LAK gives ordered Ge0.5625Si0.4375 (space group Cm) (remark: doubtful: it includes the strain energy of another functional's geometry) an E_form of 0.04 eV/atom.

DFT (PBE) gives CoNiF4 (space group Cmmm) (+3.6% biaxial strain in the (001) plane) a longest Ni–neighbour distance in the first coordination sphere of 2.090 angstrom and a (001) out-of-plane strain of -2.930 %.

DFT (PBEsol) gives Hg2Mg2S3Se (space group P3m1) (remark: doubtful: the gap is so narrow that the bands may be crossed or inverted) a calculated energy gap of 0.13 eV.

r2SCAN+rVV10 predicts that GeGa2Sb2Te7 (space group P3m1) has a density of states N(E) averaged over approximately EF ± 0.4 eV of 0.296 states/eV per atom.

Experiment gives unstrained GdRh3B (Pm-3m) a volume of 14.64 Å³/atom (diffraction). MACE-MPA-0 (machine-learned potential) gives GdRh3B (space group Pm-3m) (-2.4% uniaxial strain along [001]) a mean atomic volume of 14.9 Å³ per atom.

DFT (PBEsol) gives Pb6Sn2Se3Te5 (space group Amm2) (+1% biaxial strain in the (001) plane) a longest Se–neighbour distance in the first coordination sphere of 3.175 angstrom and a (001) out-of-plane strain of -0.110 %.

When YAlO3 (P63/mmc) is measured, a = 3.68, c = 10.52 Å (diffraction). When YAlO3 (perovskite, Pnma) is measured, the density is 5.37 g/cm³ (single crystal). r2SCAN meta-GGA gives hexagonal YAlO3 (space group P63/mmc) a D_calc of 4.633 g/cm³, a mean nearest-neighbour distance of 1.930 angstrom, a lattice parameter along the a axis of 3.451 angstrom, a cell length c of 11.39 angstrom and a shortest Al–X distance (X any atom) of 1.802 angstrom.

MACE-MPA-0+D3(BJ) (machine-learned potential) predicts that CdSiN2 (space group R3m) has an E_form of -0.27 eV/atom.

When unstrained SiO2 (amorphous, fused silica) is measured, the band gap is 8.9 eV. DFT (PBE) gives orthorhombic tridymite (SiO2) (space group C2221) (-0.75% uniaxial strain along [100]) a calculated energy gap of 5.49 eV.

DFT (PBE) gives PbZnTe2 (space group R-3m) a density of states N(E) averaged over approximately EF ± 0.2 eV of 0.186 states/eV per atom and a mean Fermi speed of 5.689 10⁵ m/s.

GLLB-SC predicts that CdAlInTe4 (space group I-4) has a calculated energy gap of 2.02 eV.

DFT (PBEsol) gives YCo2 (space group Fd-3m) (on the lattice of ZrCo2) a mean nearest-neighbour distance of 2.542 angstrom and a mean Y-site bond distance (CN = 16) of 2.850 angstrom.

DFT (PBE) gives beta-LiAl (space group Fd-3m) a mean atomic volume of 16.1 Å³ per atom.

DFT (PBEsol) predicts that SnAl2GeO6 (space group R3) (-1.2% biaxial strain in the (0001) plane) has an electron band mass of 0.69 m0.

rev-vdW-DF2 predicts that ZrTaTe4 (space group P-3m1) (+0.75% uniaxial strain along [11-20]) has a density of states N(E) averaged over approximately EF ± 0.2 eV of 0.569 states/eV per atom.

DFT (PBEsol) predicts that Li2PtO2 (space group Immm) has a bulk modulus of 99 GPa.

optB88-vdW predicts that LiInSe2 (space group P-4m2) has an E_form of -0.90 eV/atom.

rev-vdW-DF2 predicts that WO2Br2 (space group Pmma) (-1% uniaxial strain along [100]) has a longest O–neighbour distance in the first coordination sphere of 1.885 angstrom and a mean transverse normal strain of 0.230 %.

When K2NiF4 (I4/mmm) is measured, the volume is 14.99 Å³/atom (diffraction). DFT (PBE) predicts that Ruddlesden–Popper K2NiF4 has a mean atomic volume of 15.6 Å³ per atom.

SevenNet-0 (machine-learned potential) predicts that Cu2NiTe3 (space group P-6m2) (remark: without LO-TO splitting) has a maximum zone-center phonon frequency (no LO-TO splitting) of 223 1/cm.

DFT (PBE) gives CoNi3Si4 (space group Pm) (+4.5% shear strain between [100] and [010]) a density of states N(E) averaged over approximately EF ± 0.2 eV of 0.277 states/eV per atom, a strain-induced change in total energy of 10.15 meV per atom and a shear stress of 5.946 GPa.

DFT-LDA predicts that GeSiN2O (space group Cm) (-1.5% uniaxial strain along [100]) has an electron band mass of 0.60 m0.

PBE+U gives La2FeAlO6 (space group R-3) a largest atomic spin magnetic moment of 4.179 μ_B.

SevenNet-0 (machine-learned potential) predicts that W3Mo2C5 (space group Cm) (remark: without LO-TO splitting) has a maximum zone-center phonon frequency (no LO-TO splitting) of 622 1/cm.